{"formula": "Mg5Si2O8F2", "sg": "P21/c", "xc": "diffusion Monte Carlo on cohesion (with LDA's fixed nodes)", "cohesive energy E_coh from diffusion quantum Monte Carlo [eV per atom]": 5.69}
{"formula": "breyite (CaSiO₃)", "xc": "r2SCAN", "atomic volume [Å3/atom]": 12.5, "experimental value": "volume = 13.26 Å³/atom (diffraction)"}
{"formula": "tetragonal Ba₃Bi₂O₆", "sg": "I4/mmm", "xc": "r2SCAN+rVV10", "mass per unit volume [g/cm^3]": 7.34, "energy above the lowest-energy combination of other phases [meV/atom]": 33, "cohesive energy [eV per atom]": 4.87}
{"formula": "α-ThSi2-type LaGe₂", "xc": "r2SCAN", "E_form [eV per atom]": -0.75}
{"formula": "ThMg2", "sg": "Fd-3m", "xc": "r2SCAN", "atomic volume [Å3/atom]": 26.1, "experimental value": "volume = 26.23 Å³/atom (diffraction)"}
{"formula": "monoclinic NiVO₄", "sg": "C2/c", "xc": "HSE06", "E_form [eV per atom]": -1.78}
{"formula": "monoclinic Li₃SrPd (001) surface", "sg": "P2₁/m", "xc": "r2SCAN", "surface energy per unit area [J m⁻²]": 0.38}
{"formula": "TiNiB3", "sg": "Cmcm", "xc": "r2SCAN", "G-modulus [GPa]": 185, "E-modulus [GPa]": 449}
{"formula": "rhombohedral Na₂ZrTeO₆", "sg": "R-3", "xc": "HSE06", "E_form [eV per atom]": -2.10}
{"formula": "orthorhombic Rb₆Au₂Se", "sg": "Immm", "xc": "HSE06", "calculated bandgap energy [eV]": 0.00}
{"formula": "Zn2SnS4", "sg": "I-42m", "case": "(100) surface", "xc": "r2SCAN", "surface energy per unit area [J m⁻²]": 0.43}
{"formula": "K3B6O10Br", "sg": "R3m", "case": "(21-31) surface", "xc": "r2SCAN+rVV10", "remark": "perhaps lowered by a distortion", "surface energy per unit area [J m⁻²]": 0.83}
{"formula": "Sc3Fe7B2", "sg": "R-3m", "case": "(11-26) surface", "xc": "r2SCAN", "surface energy per unit area [J m⁻²]": 2.27}
{"formula": "CeCuIn", "sg": "P-62m", "xc": "r2SCAN", "E_form [eV per atom]": -0.40}
{"formula": "tetragonal SrCoSi₃", "sg": "I4mm", "xc": "r2SCAN", "atomic volume [Å3/atom]": 16.8}
{"formula": "cubic Mn₂FeSi", "sg": "F-43m", "xc": "r2SCAN", "G-modulus [GPa]": 100, "E-modulus [GPa]": 241}